Computed values

At the DFT (PBEsol) level, Zr2Tc [I4/mmm, no. 139] shows a cell volume per atom of 18.8 Å³/atom. At the DFT (PBEsol) level, PtGe2 [Fm-3m, no. 225] shows a cell volume per atom of 18.0 Å³/atom. Experiment gives PtGe2 (Pnnm) a volume of 17.39 Å³/atom (diffraction). At the r²SCAN+rVV10 level, KBaGe6 [P-6m2] shows a cell volume per atom of 25.5 Å³/atom. According to r²SCAN+rVV10, YAgSe2 [R-3m, no. 166] has a cell volume per atom of 23.7 Å³/atom. According to r²SCAN+rVV10, AgSbP2Se6 [R3] has a cell volume per atom of 25.3 Å³/atom. At the r²SCAN+rVV10 level, ZnAl3Sb4 [P-43m, no. 215] shows a cell volume per atom of 28.8 Å³/atom. At the DFT (PBE) level, Nb2RuH2 [I4/mmm, no. 139] shows a cell volume per atom of 10.8 Å³/atom. At the DFT (r2SCAN) level, VWP2 [P63/mmc] shows a cell volume per atom of 13.9 Å³/atom. At the DFT (r2SCAN) level, LiAuO2 [C2/m] shows a cell volume per atom of 11.3 Å³/atom. According to r²SCAN+rVV10, BiB3S6 [R3, no. 146] has a cell volume per atom of 22.2 Å³/atom. According to r²SCAN+rVV10, LiHgSbS3 [Cc, no. 9] has a cell volume per atom of 22.7 Å³/atom. According to hybrid DFT (HSE06), CdZnGe2O6 [R-3, no. 148] has a cell volume per atom of 10.6 Å³/atom. At the DFT (r2SCAN) level, Li2ZnGeS4 [Pmn2_1, no. 31] shows a cell volume per atom of 19.9 Å³/atom. As measured, Li2ZnGeS4 (Pc) has a volume of 19.84 Å³/atom (296 K, diffraction). According to DFT (r2SCAN), CeMgNi4 [F-43m, no. 216] has a cell volume per atom of 14.1 Å³/atom. At the DFT (r2SCAN) level, BaCdSbAs [Imm2, no. 44] shows a cell volume per atom of 29.9 Å³/atom. At the DFT (r2SCAN) level, K2Cu3Se3 [P-62m, no. 189] shows a cell volume per atom of 27.0 Å³/atom. At the DFT (r2SCAN) level, Na2BaUOS4 [P4/m, no. 83] shows a cell volume per atom of 23.4 Å³/atom. At the r²SCAN+rVV10 level, BaSr2GaS4Cl [I4/mcm, no. 140] shows a cell volume per atom of 24.4 Å³/atom. At the DFT (r2SCAN) level, NaSbO2 [P2_1, no. 4] shows a cell volume per atom of 15.8 Å³/atom. At the DFT (PBE) level, CsSbTe2 [R-3m] shows a cell volume per atom of 40.5 Å³/atom. According to DFT (r2SCAN), NbNi2Si2 [I4/mmm, no. 139] has a cell volume per atom of 12.8 Å³/atom. At the r²SCAN+rVV10 level, Hg2GeTe4 [I-4, no. 82] shows a cell volume per atom of 32.6 Å³/atom. According to rev-vdW-DF2, SrIrN [P4/mmm, no. 123] has a cell volume per atom of 18.8 Å³/atom. At the r²SCAN+rVV10 level, Ba3LaSbSe3 [P4/mmm, no. 123] shows a cell volume per atom of 35.7 Å³/atom. According to DFT (r2SCAN), pyrite-type RhS2 has a cell volume per atom of 15.8 Å³/atom. As measured, it has a volume of 14.40 Å³/atom (diffraction). According to DFT (r2SCAN), Ga2Hf5N3 [R-3m, no. 166] has a cell volume per atom of 14.6 Å³/atom. According to r²SCAN+rVV10, Rb2(N3)Br [P4/mbm, no. 127] has a cell volume per atom of 23.2 Å³/atom. At the DFT (r2SCAN) level, KInCl4 [Cmcm] shows a cell volume per atom of 33.4 Å³/atom. At the DFT (r2SCAN) level, MoTcAlSi2 [I4mm, no. 107] shows a cell volume per atom of 13.7 Å³/atom. At the vdW-DF3-opt2 level, TaTeSe [C2/m, no. 12] shows a cell volume per atom of 23.9 Å³/atom. At the DFT (r2SCAN) level, Sr3Y2Cu4Si3 [P-3m1, no. 164] shows a cell volume per atom of 24.9 Å³/atom. According to DFT (r2SCAN), LiPd2In [I4/mmm] has a cell volume per atom of 15.5 Å³/atom.